Simulation summary

At the DFT (LDA) level, Ga$_3$AlN$_2$AsP (space group Cm) (-0.75% (010) biaxial strain) shows an E$_{strain}$ of 1.116 meV per atom and a half-trace of the in-plane stress tensor (compression negative) of -1.601 GPa. According to PBEsol+U, Ba2CoMoO6 (space group #225) has a net spin moment of 0.30 μB per atom. At the PBE+U level, HfFe6Ge6-type GdMn$_6$Ge$_6$ shows an average volume per atom of 14.7 Å3/atom. At the r²SCAN+D3(BJ) level, TaOBr3 (space group C2/m) (remark: doubtful) shows a reciprocal of the direction-averaged inverse hole effective mass of 1.020 m₀. According to DFT-PBE, Co$_8$Ge$_5$Si$_3$ (space group R3) (pressurized to 9 GPa) has a N(E) within ~0.4 eV of E$_F$ of 0.416 states/eV per atom. According to PET-MAD-S 1.6 (machine-learned potential), ZrGe$_2$N$_4$ (space group R3m) has a shear modulus (VRH average) of 85.69 GPa, a VRH Young's modulus of 224.8 GPa, a second-order elastic constant C$_{11}$ of 335.4 GPa, a second-order elastic constant C$_{12}$ of 159.6 GPa, a second-order elastic constant C$_{13}$ of 128.9 GPa and a second-order elastic constant C$_{33}$ of 294.5 GPa. According to HSE06@PBE, CSiO$_4$ (space group P6$_3$) has a calculated minimum vertical band gap of 8.176 eV. At the vdW-DF2 level, hexagonal close-packed Zr (remark: without LO-TO splitting) shows a highest-frequency Γ mode without LO–TO splitting of 149 cm^-1. At the DFT-PBE level, TiVC2 (space group R-3m) (-2% biaxial strain in the (11-20) plane) shows a N(E) within ~0.2 eV of E$_F$ of 0.403 states/eV per atom, a mean magnitude of the group velocity on the Fermi surface of 4.147 10⁵ m/s, an E$_{strain}$ of 15.39 meV per atom and a half-trace of the in-plane stress tensor (compression negative) of -13.18 GPa. Measurements on unstrained PbS0.5Se0.5 (alloy, Fm-3m) find a band gap of 0.33 eV (300 K). At the revPBE level, Pb$_2$SSe (space group R-3m) (uniaxially strained by -1.5% along [1-100]) shows a calculated E$_g$ of 0.37 eV. According to DFT-PBE, Nb$_7$Co$_6$ (space group R-3m) (+4.5% (0001) biaxial strain) has an average volume per atom of 15.1 Å3/atom. At the PBE+D2 level, RhCu (space group Pmma) (remark: doubtful: it includes the strain energy of another functional's geometry) shows a formation energy per atom of 0.14 eV atom⁻¹. According to PET-OMAD-S+D3(BJ) (machine-learned potential), Cs$_2$HF (space group R-3m) (uniaxially strained by +1.2% along [0001]) has an average volume per atom of 26.8 Å3/atom. At the MACE-MPA-0 (machine-learned potential) level, AlGaN$_2$ (space group P3m1) shows a B$_0$ of 169 GPa. At the PBEsol+D3(BJ) level, MgGa2GeN4 (space group I-4) (+3% biaxial strain in the (110) plane, other dimensions held) shows a calculated E$_g$ of 1.41 eV. According to WC, Ti$_7$NiSi$_8$ (space group Cm) (+1.6% (100) biaxial strain) has a calculated E$_g$ of 0.00 eV. At the revPBE level, MoReSTe$_3$ (space group P3m1) shows a calculated E$_g$ of 0.00 eV. According to rev-vdW-DF2, TiMo$_3$Se$_8$ (space group P-6m2) has a calculated E$_g$ of 0.00 eV. According to DFT-PBE, CsCrP$_2$Te$_7$ (space group C2) (remark: doubtful: the gap is so narrow that the bands may be inverted) has a reciprocal of the direction-averaged inverse hole effective mass of 0.909 m₀. According to PW91, PdNi$_4$ (space group R-3m) (moments aligned ferromagnetically) (remark: doubtful: it includes the strain energy of another functional's geometry) has a formation energy per atom of 0.08 eV atom⁻¹. At the DFT-PBEsol level, CdZnTe$_2$ (space group R3m) (-0.75% (0001) biaxial strain) shows a lowest optical phonon frequency at Γ (imaginary shown as negative) of 28.83 cm^-1. According to DFT-r2SCAN, α-Fe$_2$O$_3$ (space group R-3c) (+1.5% (0001) biaxial strain) has an out-of-plane strain normal to (0001) of -1.441 %. According to DFT-r2SCAN, Ga$_3$InO$_6$ (space group R3) has a second-order elastic constant C$_{33}$ of 316.9 GPa, a second-order elastic constant C$_{44}$ of 77.19 GPa, a Poisson's ratio (Voigt–Reuss–Hill average) of 0.315, a longitudinal acoustic velocity (polycrystalline average) of 7.006 km/s, a polycrystalline transverse sound velocity of 3.640 km/s and an elastic Debye temperature θ$_D$ of 556.6 K. According to DFT-PBEsol, ScPdZn (space group Cmcm) has a formation energy per atom of -0.72 eV atom⁻¹.